First-principles data

## (110) SnGe₅ surface [Cmc2₁], 12.3 Å film, hydrogen-capped
HSE06 results
ionization potential: 4.67 eV

## YInAl2N4 [I-4], neutral Y vacancy, 40-atom cell
sX-LDA results
calculated energy separation between the highest filled and lowest empty states: 0.774 eV
net spin magnetic moment per cell: 3 Bohr magnetons
maximum site-projected spin moment: 0.601 Bohr magnetons

## HRhS₂ [Pmn2₁], sheet, 3 layers
r2SCAN+D3(BJ) results
ionization potential: 5.56 eV

## (100) Y₂RhAl₄Ge₂ surface [I4/mmm], 6.2 Å film
PBEsol results
work function: 4.11 eV

## (112̄0) Ir₃Pt surface [R3̄m], 8.2 Å film
PBEsol results
density of electronic states g(E) within roughly 0.2 eV on either side of the Fermi level: 1.233 states/eV per atom

## BiO₂ [Pnna], nitrogen-for-oxygen substitution (2-fold site), 1 in 32
revM06 results
calculated maximum bandgap in the neighbourhood of the Fermi energy: 3.725 eV
calculated energy separation between the highest filled and lowest empty states: 3.725 eV
net spin magnetic moment per cell: 1 Bohr magnetons
maximum site-projected spin moment: 0.720 Bohr magnetons
measured: undoped BiO2 (C2/c): optical gap = 2.0 eV (at an unstated temperature)

## BaCaHf₂O₆ [Imm2], neutral vacant oxygen site (site 2 of 3), 30-atom cell
HSE06 results
calculated maximum bandgap in the neighbourhood of the Fermi energy: 3.394 eV
calculated energy separation between the highest filled and lowest empty states: 1.585 eV

## GdTe₃ [Cmcm], sheet, 1 layer
rVV10+SOC results
maximum site-projected spin moment: 6.707 Bohr magnetons
largest single-atom μ_orb (magnitude): 0.102 Bohr magnetons

## In₃AlP₂As₂ [C2], neutral phosphorus-on-indium antisite defect (site 2 of 2), 32-atom cell
HSE06 results
calculated energy separation between the highest filled and lowest empty states: 0.000 eV
maximum site-projected spin moment: 0.000 Bohr magnetons

## L12 NbRh₃
LDA results
density of electronic states g(E) within roughly 0.4 eV on either side of the Fermi level: 0.605 states/eV per atom

## As5Te7I [P1], neutral As vacancy (site 4 of 5), 26-atom cell, from the pure elements
r2SCAN+rVV10 results
remark: doubtful: it includes the strain energy of another functional's geometry
formation enthalpy: 1.78 eV

## (112̄0) TlCdCrCl₆ surface [P312], 6.5 Å film
optB88-vdW results
remark: doubtful: it includes the strain energy of another functional's geometry
γ_surf: 0.32 J/m^2

## HfCrAl₄ [Pmma]
PBEsol results
density of electronic states g(E) within roughly 0.4 eV on either side of the Fermi level: 0.568 states/eV per atom
spin polarization around the Fermi energy: -8.36 %
arithmetic mean of the Voigt and Reuss shear moduli: 57.83 GPa
polycrystalline Young's modulus (Hill): 147.8 GPa
maximum site-projected spin moment: 0.980 Bohr magnetons
isotropic Poisson ratio (VRH): 0.278

## InGaAl₃Sb₅ [Imm2], neutral indium-on-aluminum antisite defect (site 3 of 3), 50-atom cell
r²SCAN results
calculated maximum bandgap in the neighbourhood of the Fermi energy: 0.941 eV
calculated energy separation between the highest filled and lowest empty states: 0.941 eV

## BaGaGe [P6₃/mmc], lanthanum-for-barium substitution (site 2 of 2), 1 in 12
r2SCAN+SOC results
density of electronic states g(E) within roughly 0.4 eV on either side of the Fermi level: 0.394 states/eV per atom

## MgCrO₄ [C2/m], neutral vacant oxygen site (site 2 of 5), 24-atom cell, from the pure elements
r²SCAN results
formation enthalpy: 3.45 eV

## (112̄0) Ti₂RhC surface [R3̄m], 4.4 Å film
HSE12 results
density of electronic states g(E) within roughly 0.2 eV on either side of the Fermi level: 0.574 states/eV per atom

## (112̄0) rhombohedral PrAlO₃ surface, 5.3 Å film
PBEsol results
maximum site-projected spin moment: 1.886 Bohr magnetons

## NbNiB2 [Pnma]
HSE12s results
remark: doubtful: the average over energy may be far from the value at the Fermi level itself, and can even change the other way
density of electronic states g(E) within roughly 0.4 eV on either side of the Fermi level: 0.270 states/eV per atom

## YMnCrSi2 [I-4m2], Lu substituting for Y, 1 in 5
r²SCAN results
remark: doubtful: it includes the strain energy of another functional's geometry
substitution energy: 0.31 eV

## PbBAsO₅ [P3₁], neutral boron self-interstitial, 24-atom cell, from the pure elements
r²SCAN results
formation enthalpy: -1.16 eV

## NaHS [R3m], Sb substituting for S, 1 in 12
PBEsol results
net spin magnetic moment per cell: 1 Bohr magnetons
maximum site-projected spin moment: 0.062 Bohr magnetons

## Cs₂BeO₂ [C2/m]
LDA results
effective mass of electrons: 0.39 mₑ

## shcherbinaite (V₂O₅)
RS-DDH results
calculated maximum bandgap in the neighbourhood of the Fermi energy: 3.742 eV
calculated energy separation between the highest filled and lowest empty states: 3.742 eV
measured: band gap = 2.06 eV (powder, diffuse reflectance)